HSEsol run on InGa6As5Sb2 (Imm2), at 3 GPa finished: calculated smallest direct gap = 0.722 eV
HSE06+D3(BJ) run on rhombohedral Bi2Te3, -3% uniaxial strain along [11-20] finished: calculated smallest direct gap = 0.526 eV, energy relative to the unstrained cell = 5.278 meV/atom, uniaxial stress, positive in tension = -1.795 GPa [experiment: unstrained Bi2Te3 (R-3m): smallest direct gap 0.18 eV]
PBE0-1/3 run on BaPtS6 (P-1) finished: calculated smallest direct gap = 3.693 eV
LDA run on CClF3 (Cmc2_1), at 2 GPa finished: calculated smallest direct gap = 6.689 eV
PBEsol run on ordered Cd0.2Zn0.8Se0.2Te0.8 (R3m), +2.4% biaxial strain in the (10-10) plane, other dimensions held finished: calculated smallest direct gap = 0.183 eV
MS0 run on CdGa4Sb4Te (R3m), on the lattice of CdGa4Sb4Se finished: calculated smallest direct gap = 0.238 eV [experiment: unstrained CdGa4Sb4Te (alloy, F-43m): band gap 0.8 eV (300 K, handbook value)]
vdW-DF run on Ag2HfI6 (R-3) finished: calculated smallest direct gap = 1.583 eV
HSE06 run on Ga2AlSbAs2 (Cm) finished: calculated smallest direct gap = 1.369 eV
HSE06 run on NiHgF6 (R-3) finished: calculated smallest direct gap = 3.355 eV
mBEEF run on K2NaH2F (Cm), +2.4% biaxial strain in the (001) plane finished: calculated smallest direct gap = 4.048 eV
WC run on Ag2PbTiS2Se2 (C2), on the lattice of Ag2PbSnS2Se2 (remark: doubtful: the gap is so narrow that the bands may be crossed or inverted) finished: calculated smallest direct gap = 0.167 eV
HSE06 run on CsNaOsO4 (I-4), -1.5% biaxial strain in the (100) plane, other dimensions held finished: calculated smallest direct gap = 2.654 eV
HSE06 run on ordered Hg0.75Zn0.25Te (R3m) finished: calculated smallest direct gap = 0.286 eV
DD-r2SCANH run on GaAlInB2N5 (Cm), -2.4% biaxial strain in the (001) plane, other dimensions held finished: calculated smallest direct gap = 3.931 eV
GW (G0W0 from r2SCAN) run on SnCdSeTe (P63mc) finished: calculated smallest direct gap = 0.987 eV
HSE06 run on KCoTe2 (R3m) finished: calculated smallest direct gap = 1.529 eV, hole mass (harmonic mean over directions) = 0.361 m_e